First-principles data

SevenNet-l3i5 (machine-learned potential) run on SrZrCu4Si4 (P4mm) finished: enthalpy of formation = -0.35 eV per atom
BLYP run on Heusler Ni2MnSn (Fm-3m), (111) plane strained biaxially by +0.8% finished: magnetization M = 0.99 μB per atom [expt.: unstrained Ni2MnSn (Fm-3m): saturation moment per atom 1.002 μB (low-temperature magnetization)]
DFT-LDA run on CuIn (P4/mmm), input structure: Cmmm, No. 65 (remark: doubtful) finished: average Fermi velocity = 10.78 10⁵ m/s
DFT (PBEsol) run on LiMnAs (P4/nmm) finished: average volume per atom = 14.3 Å³ per atom
HSE06@PBE run on LaYGeI2, sheet, +1.5% biaxial strain in its plane finished: calculated E_gap = 0.86 eV
DFT (PBE) run on Ba2TiNbO6 (P4/mmm) finished: enthalpy of formation = -2.97 eV per atom
PBE+D3 run on lithium niobate-type zinc metagermanate finished: calculated min. direct gap = 1.182 eV
DFT (PBE) run on CdMnTe2 (R3m) (remark: not the ground state) finished: highest spin magnetic moment among all atomic sites = 4.303 μB
r2SCAN meta-GGA run on ordered Mg0.125Cd0.5Zn0.375O (Pm), ε_[001] = -2.4%, uniaxial finished: average volume per atom = 13.9 Å³ per atom
DFT-LDA run on W3GeSi5 (Cm), ε_[010] = +1.5%, uniaxial finished: average volume per atom = 13.6 Å³ per atom
PBE+D3(BJ) run on ordered ScTe0.5Se0.5 (P3m1), (0001) plane strained biaxially by +0.8% finished: strain energy per atom = 0.793 meV atom⁻¹, direction-averaged in-plane stress σ_ip (positive for tension) = 0.726 GPa
MACE-MPA-0 (machine-learned potential) run on LiYCu4 (F-43m) finished: lowest zone-center optical phonon frequency (negative if imaginary) = 103.2 1/cm
DFT (PBEsol) run on Cu2PbGeS4 (I-4), (001) plane strained biaxially by +2.4% finished: lowest zone-center optical phonon frequency (negative if imaginary) = 36.93 1/cm
DFT (PBEsol) run on CsCl-type ruthenium monosilicide (Pm-3m) finished: density of states within about 0.2 eV of the Fermi energy = 0.116 states/eV per atom
MS2 run on ordered Sn0.25Ge0.375Si0.375 (Pm) finished: calculated E_gap = 0.00 eV
DFT (PBE) run on La2LuAl3O9 (Cmmm) finished: calculated min. direct gap = 3.653 eV
DFT (PBEsol) run on YRu3Si2 (P6/mmm) finished: mass per unit volume = 7.891 g cm⁻³, mean nearest-neighbor separation = 2.531 Å, cell length a = 5.492 Å, lattice parameter c = 3.611 Å, avg. NN distance at the Y site (20 neighbors) = 3.284 Å
PET-OMAD-S+D3(BJ) (machine-learned potential) run on ordered Ge0.5Si0.5O2 (Cmmm), ε_[001] = +1.2%, uniaxial finished: strain energy per atom = 1.872 meV atom⁻¹, uniaxial tensile stress (negative in compression) = 5.763 GPa
MACE-MPA-0 (machine-learned potential) run on Mg2CdZn2O5 (Imm2) finished: isotropic shear modulus μ (Hill approximation) = 36.32 GPa, Hill-averaged Young's modulus = 98.20 GPa, isotropic Poisson ratio (VRH) = 0.352, longitudinal sound velocity v_l (polycrystalline) = 5.816 km s⁻¹, polycrystalline transverse sound velocity = 2.781 km s⁻¹, elastic-constant Debye temperature T_D = 394.6 K
PBEsol+D3(BJ) run on moissanite-6H (silicon carbide) finished: harmonic mean of the directional hole effective masses = 0.612 mₑ [expt.: hole mass 1 m_e (6H, single overall value)]
GFN1-xTB (tight binding) run on ordered W0.5Mo0.5SSe (P-6m2), (0001) plane strained biaxially by +2% (remark: doubtful: it relaxed to a cell whose proportions differ from the given one's by over 8%) finished: average volume per atom = 18.8 Å³ per atom
DFT (PBE) run on antimony tritelluride, two-dimensional crystal, uniaxial ε = +0.8% along the shortest lattice translation finished: strain energy per atom = 0.328 meV atom⁻¹, σ_2D (uniaxial, tensile positive) = 0.436 N/m
PET-OMat-S (machine-learned potential) run on Ta4OsFe2Ir (R-3m) finished: enthalpy of formation = -0.27 eV per atom
DFT (PBEsol) run on InAlO3 (P63/mmc), +0.5% biaxial strain in the (0001) plane finished: calculated min. direct gap = 2.552 eV